Computed values

- CdInAlSe3Te (space group P1): PBEsol+D3(BJ) effective mass of electrons 0.14 m_0
- orthorhombic Pd3MoTi2Ge3 (space group Amm2): DFT-PBEsol mean density of states in a window of roughly ±0.2 eV centred on EF 0.757 states/eV per atom, G_Hill 77.38 GPa, E_Hill 203.4 GPa, Poisson's ratio (Voigt–Reuss–Hill average) 0.314, polycrystalline longitudinal elastic wave velocity vl 5.669 km/s, polycrystalline transverse sound velocity 2.949 km/s
- delafossite CoPdO2 (space group R-3m): DFT-r2SCAN calculated band gap 0.00 eV; vs measured: band gap 0 eV (a metal, no gap)
- SrIr2B2N (space group I4/mmm), at 5 GPa: mBEEF volume per atom 12.3 A^3/atom
- RbReCl6 (space group R-3): SevenNet-0 (machine-learned potential) volume per atom 30.3 A^3/atom
- orthorhombic LaMgNO (space group Pmc2_1): DFT-r2SCAN static k value 15.6
- HfZr2 (space group P6/mmm), -0.5% biaxial strain in the (0001) plane: SevenNet-l3i5 (machine-learned potential) volume per atom 22.5 A^3/atom
- rhombohedral HgMgLi2F6 (space group R3): DFT-PBEsol K0 54 GPa
- β-NaFeO2-type magnesium silicon nitride, uniaxial [100] strain of -2.4%: DFT-r2SCAN lowest zone-center optical phonon frequency (negative if imaginary) 220.5 1/cm, mean electronic dielectric constant ε∞ 4.078, long-wavelength refractive index n∞ averaged over polarisation directions 2.019
- monoclinic Ti3TaSi4 (space group Pm): HSEsol volume per atom 14.4 A^3/atom
- trigonal Ti2Ta2CN3 (space group P3m1), in the Ta2W2CN3 lattice: SCAN calculated band gap 0.00 eV
- rhombohedral W6Ti (space group R-3m): MACE-MPA-0 (machine-learned potential) K0 324 GPa
- alpha-titanium (space group P6_3/mmc), +2% uniaxial deformation along [0001], cell otherwise fixed: DFT-r2SCAN mean density of states in a window of roughly ±0.2 eV centred on EF 0.961 states/eV per atom, Fermi velocity averaged over the Fermi surface 3.002 10⁵ m/s, direction-averaged ωp 3.763 eV, ωp (basal plane) 3.662 eV, intraband plasma energy for polarisation parallel to the c axis 3.958 eV, orientation-averaged ρλ product 12.48 10⁻¹⁶ Ω m²; vs measured: unstrained Ti (P63/mmc): plasma energy 2.52 eV (Drude fit by eye to infrared optical constants)
- rhombohedral Hg3MgSeTe3 (space group R3m): DFT-PBEsol volume per atom 32.8 A^3/atom
- monoclinic K2HOCl (space group P2_1/m): MACE-MPA-0 (machine-learned potential) lowest zone-center optical phonon frequency (negative if imaginary) 54.40 1/cm
- monoclinic TlSbBr6 (space group C2/m): DFT-r2SCAN K0 7 GPa